r2SCAN+rVV10 predicts that SnPb₃S₄ (space group Pm) has a ΔHf of -0.62 eV/atom.

r2SCAN gives C15b-type InCu₄Yb a ΔHf of -0.26 eV/atom.

r2SCAN+rVV10 gives CdCsIBr₂ (space group P4/mmm) a ΔHf of -1.35 eV/atom.

PBE predicts that SnInSr (space group P6₃mc) has a ΔHf of -0.47 eV/atom.

r2SCAN predicts that Ga₂Zn₂Sr (space group I4/mmm) has a ΔHf of -0.42 eV/atom.

r2SCAN+rVV10 gives ThSiI (space group P3̄m1) a ΔHf of -1.08 eV/atom.

r2SCAN predicts that Be₂Ni₃Mg (space group P6/mmm) has a ΔHf of -0.20 eV/atom.

r2SCAN predicts that ZnCuSb (space group F4̄3m) has a ΔHf of 0.13 eV/atom.

r2SCAN predicts that LiZnN (lithium zinc nitride) (space group F4̄3m) has a ΔHf of -0.39 eV/atom. Measurements on it find a formation enthalpy of -137 kJ/mol, or -0.475 eV/atom (powder, high-temperature oxide melt drop solution calorimetry).

r2SCAN gives Sc₂GaO₆B (space group P2₁/m) a ΔHf of -3.09 eV/atom.

HSE06 predicts that Ba2Si (space group Fm-3m) has a ΔHf of -0.35 eV/atom. In the lab, Ba2Si (Pnma) shows a formation enthalpy of -107 kJ/mol (powder, Knudsen effusion vapour pressures).

PBE gives Nb₂BP (space group P6₃/mmc) a ΔHf of -0.87 eV/atom.